Computed values

Ti4C3O in Pm-3m by MACE-MPA-0 (machine-learned potential) → Hill shear modulus 185.8 GPa, polycrystalline Young's modulus (Hill) 459.7 GPa, E<sub>mix</sub> (ref. TiC and TiO, both Fm-3m) -44.37 meV per atom, ν (Hill average) 0.237, longitudinal sound speed in the polycrystalline material 10.34 km/s, speed of sound (shear waves, polycrystal) 6.068 km/s
γ-Ti3O5 in C2/c by MS-B86bl (remark: doubtful: the average over energy may be far from the value at the Fermi level itself, and can even change the other way) → electronic density of states near the Fermi level (within about 0.4 eV) 0.628 states/eV per atom
S<sub>2</sub>SnTe<sub>2</sub>Zr, atomically thin sheet by DFT-LDA (remark: doubtful: it includes the strain energy of another functional's geometry) → mixing energy relative to isostructural ZrSnTe<sub>4</sub> and ZrSnS<sub>4</sub> sheets 41.14 meV per atom
CrPd9Cu2 in P4/mmm, neutral Pd vacancy (site 3 of 4), 48-atom cell by DFT (PBEsol) (remark: not the ground state) → electronic density of states near the Fermi level (within about 0.4 eV) 1.130 states/eV per atom, spin polarization around the Fermi energy 21.81 %, cell spin magnetic moment 11.01 μB, highest spin magnetic moment among all atomic sites 2.736 μB
orthorhombic CsF<sub>3</sub>Na<sub>2</sub> in Immm by r2SCAN+SOC → formation energy -2.89 eV per atom
tetragonal Ac<sub>3</sub>IO<sub>4</sub> in P4/mmm, Te-on-I substitution, 1 of 4 replaced by DFT (r2SCAN) → substitutional energy 2.24 eV
MnAl in Pm-3m, In substituting for Al, 1 in 16 by DFT (PBEsol) → electronic density of states near the Fermi level (within about 0.4 eV) 0.977 states/eV per atom, spin polarization around the Fermi energy -73.71 %, cell spin magnetic moment 29.63 μB, highest spin magnetic moment among all atomic sites 1.866 μB
Sr8Ag in I4/mmm, (100) surface, 13.7 Å film by r2SCAN+rVV10+SOC (remark: doubtful: it includes the strain energy of another functional's geometry) → γ<sub>surf</sub> 0.40 J m⁻²
HfTiSe4 in C2/m, sheet, 2 layers by HSE12 (remark: doubtful: this k-mesh is coarse for a metal) → E<sub>vac</sub> − E<sub>CBM</sub> 4.95 eV
copper indium sulfide, (010) surface slab, ca. 8 Å thick, in the ordered crystal's own setting by MGGAC → E<sub>vac</sub> − E<sub>CBM</sub> 4.18 eV
orthorhombic Ga<sub>8</sub>S<sub>8</sub>Se<sub>3</sub>Te in Pmm2 by DFT (PBEsol) → hole effective mass (harmonic mean over directions) 1.939 m_e, E<sub>mix</sub> (ref. Ga<sub>2</sub>S<sub>2</sub>Te and Ga<sub>2</sub>S<sub>2</sub>Se, both I41md) 1.567 meV per atom
monoclinic BrPoRh in C2/m by r2SCAN+rVV10 → hole effective mass (harmonic mean over directions) 0.782 m_e
trigonal As<sub>2</sub>AuLaZn in P3m1, neutral As-on-Zn antisite defect, 45-atom supercell, elemental reference states by DFT (r2SCAN) → formation energy 1.80 eV
L12 trinickel silicide, Na-on-Si substitution, 1 of 8 replaced by r2SCAN-L (remark: doubtful) → cell spin magnetic moment 3.009 μB
orthorhombic C<sub>2</sub>InSnTa<sub>4</sub> in Amm2 by r2SCAN+rVV10 → electronic density of states near the Fermi level (within about 0.4 eV) 0.433 states/eV per atom
rhombohedral Al<sub>5</sub>Mo in R-3c by DFT (r2SCAN) → length of lattice vector a 4.905 Å, unit-cell parameter c 26.19 Å [measured: a = 4.951, c = 26.23 Å (diffraction)]
monoclinic CuMnSe<sub>3</sub>Sr in P2<sub>1</sub>/m, (010) facet, film 5.9 angstroms in thickness by HISS → highest spin magnetic moment among all atomic sites 4.285 μB
monoclinic Cd<sub>5</sub>S<sub>6</sub>Zn in Pm, neutral vacancy on the S sublattice (site 2 of 6), 24-atom supercell, elemental reference states by DFT-LDA (remark: doubtful: it includes the strain energy of another functional's geometry) → formation energy 3.34 eV
rhombohedral Hf<sub>5</sub>N<sub>4</sub> in R-3m, O-on-N substitution (site 2 of 2), 1 of 16 replaced by vdW-DF3-opt2 → electronic density of states near the Fermi level (within about 0.4 eV) 0.418 states/eV per atom
trigonal AtCoO<sub>6</sub>Ra in P312 by hybrid DFT (HSE06) → computed largest eigenvalue gap in the neighborhood of the Fermi level 2.246 eV, computed energy of the lowest unoccupied state relative to the highest occupied state 2.246 eV
hexagonal Ca<sub>5</sub>Ir<sub>3</sub>O<sub>12</sub> in P-62m, Ga-on-Ca substitution (6-fold site), 1 of 10 replaced by DFT (r2SCAN) → substitutional energy 4.09 eV
monoclinic AsIrSb in P2<sub>1</sub>/c, (001) facet, film 14.7 angstroms in thickness by DFT (r2SCAN) → vacuum work function 4.71 eV
tetragonal Pd<sub>9</sub>Ta<sub>2</sub>V in P4/mmm, neutral Pd-on-Ta antisite defect, 24-atom supercell by DFT (r2SCAN) (remark: not the ground state) → electronic density of states near the Fermi level (within about 0.4 eV) 0.441 states/eV per atom, spin polarization around the Fermi energy 42.89 %, cell spin magnetic moment 3.732 μB, highest spin magnetic moment among all atomic sites 1.986 μB
hexagonal Ge<sub>3</sub>Nb<sub>2</sub>Ti<sub>3</sub> in P6<sub>3</sub>/mcm, vanadium-on-Ti substitution, 1 of 12 replaced by hybrid DFT (HSE06) (remark: doubtful: it includes the strain energy of another functional's geometry) → substitutional energy 0.53 eV